In experiments on ZrP (Fm-3m), the volume is 18.30 Å³/atom (diffraction). At the DFT-LDA level, ZrP [No. 225] shows a volume of 17.6 Å³ per atom.